First-principles data

Compound & Symmetry & Case & Theory & Remark & Result & experimental value \\
\hline
Pb$_2$SnZnS$_4$ & P4/mmm, #123 & - & PET-MAD-S 1.6 (machine-learned potential) & - & incompressibility 52 GPa & - \\
Ta6FeSb2 & P-62m & - & AM05 & - & electronic density of states near the Fermi level (within about 0.2 eV) 0.592 states/eV per atom & - \\
CB$_4$Cl$_6$O & R3m, #160 & P = 1 GPa & rMS-RPBEl & doubtful & average electron effective mass 2.09 mₑ & - \\
TaMoCo$_4$ & P$\bar{3}$m1, #164 & - & DFT (r2SCAN) & doubtful: the cells may be in different spin or electronic states, so their differences needn't come from the stated change & Young's modulus E in the Hill approximation 209.8 GPa & - \\
Li$_2$CaPbCl$_6$ & R3, #146 & -3% [0001] uniaxial strain & hybrid DFT (HSE06) & - & volume per atom 24 Å³ per atom & - \\
TiIrCoPt & F$\bar{4}$3m, #216 & - & DFT-PBEsol & - & magnetic moment 0.4 μ_B/atom & - \\
Sr2Y4Au4ZnAgIn6 & Imm2 & - & hybrid DFT (HSE06) & - & electronic density of states near the Fermi level (within about 0.4 eV) 0.307 states/eV per atom & - \\
TiAgCuAl & F$\bar{4}$3m, #216 & - & DFT-PBEsol & - & incompressibility 137 GPa & - \\
Sc$_5$Ir$_6$Al & Immm, #71 & - & DFT-PBEsol & - & incompressibility 193 GPa & - \\
Ta$_3$WAs$_4$ & Cm, #8 & - & DFT (LDA) & doubtful: it includes the strain energy of another functional's geometry & heat of formation -0.4 eV atom⁻¹ & - \\
ordered ZnS$_{0.5}$Se$_{0.5}$ & Cm, #8 & - & DFT (r2SCAN) & - & average electron effective mass 0.16 mₑ & - \\
BiSeI & P21/m & +1% biaxial strain in the (100) plane & SevenNet-l3i5+D3(BJ) (machine-learned potential) & - & volume per atom 35 Å³ per atom & unstrained BiSeI (Pnma): volume 32.34 Å³/atom (293 K, diffraction) \\